Formula, Space group, Case, Method, Remark, Result, lab value
CdZnNCl, P3m1, -, PBE+D3(BJ), -, bulk modulus 46 GPa, -
sodium lithium bromide Na3LiBr4, P-43m, -, MACE-MPA-0 (machine-learned potential), without LO-TO splitting, highest optical phonon frequency at Γ 256 cm^-1, -
Cd4SeTe3, C2/m, -, DFT (LDA), -, ΔEf -0.25 eV atom⁻¹, -
indium gallium phosphide InGa2P3, P3m1, -, PET-OMAD-S+D3(BJ) (machine-learned potential), without LO-TO splitting, highest optical phonon frequency at Γ 376 cm^-1, -
gallium aluminum nitride Ga5AlN6, Cm, -3.6% [010] uniaxial strain, HSE06@PBE, -, calculated band gap 3.22 eV, -
potassium magnesium antimonide KMgSb, P4/nmm, under biaxial strain of -3% in the (001) plane, DFT-PBE, -, V/N 31.4 Å3/atom, unstrained KMgSb (P4/nmm): volume 31.65 Å³/atom (diffraction)
CoNiSi4, R-3m, -2% uniaxial strain along [11-20], MACE-MPA-0 (machine-learned potential), -, "strain energy 2.991 meV atom⁻¹; uniaxial stress (+ tensile, − compressive) -3.555 GPa", -
GeO6Si2, C222, -, PET-MAD-S 1.6 (machine-learned potential), -, V/N 14.5 Å3/atom, -
BaMo6S8, R-3, +0.8% biaxial strain in the (0001) plane, DFT-PBEsol, -, V/N 19.2 Å3/atom, "unstrained BaMo6S8 (R-3): volume 19.54 Å³/atom (177 K, diffraction)"
hafnium zirconium carbide Hf2Zr3C5, R-3m, under biaxial strain of -1% in the (10-10) plane, DFT-PBE, -, a 3.318 Å; lattice parameter c 40.17 Å; density 9.056 g/cm^3; average nearest-neighbour interatomic distance 2.323 Å; min. Hf–1NN distance 2.313 Å; longest Hf–X distance (X = first-shell neighbor) 2.333 Å, -
CO2, P3_121, -, DFT-r2SCAN, -, V/N 7.1 Å3/atom, "CO2 (Pa-3): volume 14.82 Å³/atom (150 K, diffraction)"
intermetallic TiMoAl4, P2/c, -, MACE-MPA-0 (machine-learned potential), -, V/N 15.4 Å3/atom, -
Cs2FeCdC6N6, Fm-3m, "+2.4% biaxial strain in the (001) plane, other dimensions held", DFT-PBE, -, strain energy 6.743 meV atom⁻¹; ⟨σ∥⟩ (tension positive) 2.224 GPa, -
lithium lanthanum tin oxide LiLaSn2O6, I-42m, -, DFT-PBE, -, V/N 13.1 Å3/atom, -
O6Sb2W, Aea2, under biaxial strain of +3% in the (010) plane, DFT-PBEsol, -, V/N 13.8 Å3/atom, "unstrained O6Sb2W (P-1): volume 14.04 Å³/atom (295 K, diffraction)"
GeNi6Pt2Si7, Pm, under biaxial strain of -1% in the (001) plane, DFT (LDA), -, DOS within ~0.4 eV of EF 0.315 states/eV per atom, -